DFT results

Fe-Co-Ni compound Fe₂CoNi (P2/m, monoclinic) | GGA-PBE | total magnetic moment per atom: 1.77 Bohr magnetons per atom
cesium manganese iodide (CsMnI₃) (P6₃/mmc, hexagonal), +3% biaxial strain in the (0001) plane, other dimensions held | GGA-PBE | largest atomic spin magnetic moment: 4.233 μB | strain energy per atom: 4.353 meV per atom | average in-plane stress (tensile positive): 0.555 GPa [experimental value: unstrained CsMnI3 (P63/mmc): ordered moment = 3.7 μB (powder, for Mn, neutron diffraction)]
rhombohedral MoS₂, +0.8% uniaxial strain along [11-20] | non-SCC DFTB+LJ (tight binding) (remark: doubtful) | CBM effective mass: 0.88 mₑ [experimental value: MoS2 (P63/mmc): electron mass = 0.85 m_e (approximate, electron-doped surface layer, density of order 1e13 cm-2, ARPES)]
Cu₂SeTe (P6̄m2, hexagonal), +1.6% uniaxial strain along [0001], other dimensions held | GGA-PBEsol | mean distance to the closest neighbouring atom: 2.607 Å | shortest Te nearest-neighbour distance: 2.689 Å | largest Te–ligand distance in the first coordination shell: 2.689 Å
MnCoPdNi (Pmmm) | GGA-PBEsol (remark: doubtful) | ⟨vF⟩: 2.373 10⁵ m/s
Hf8N5 (P-4m2), +2.4% uniaxial strain along [001] | r²SCAN | DOS within ~0.4 eV of EF: 0.413 states/eV per atom | tension-positive uniaxial stress: 6.723 GPa
indium gallium aluminum phosphide (InGa₃Al₂P₆) (P4̄m2, tetragonal), -1% biaxial strain in the (110) plane | GGA-PBEsol (remark: without LO-TO splitting) | maximum zone-center phonon frequency (no LO-TO splitting): 459 cm-1
barium strontium hafnium oxide (BaSrHf₂O₆) (I4̄2m, tetragonal) | HSE06@PBE | calculated band gap: 5.74 eV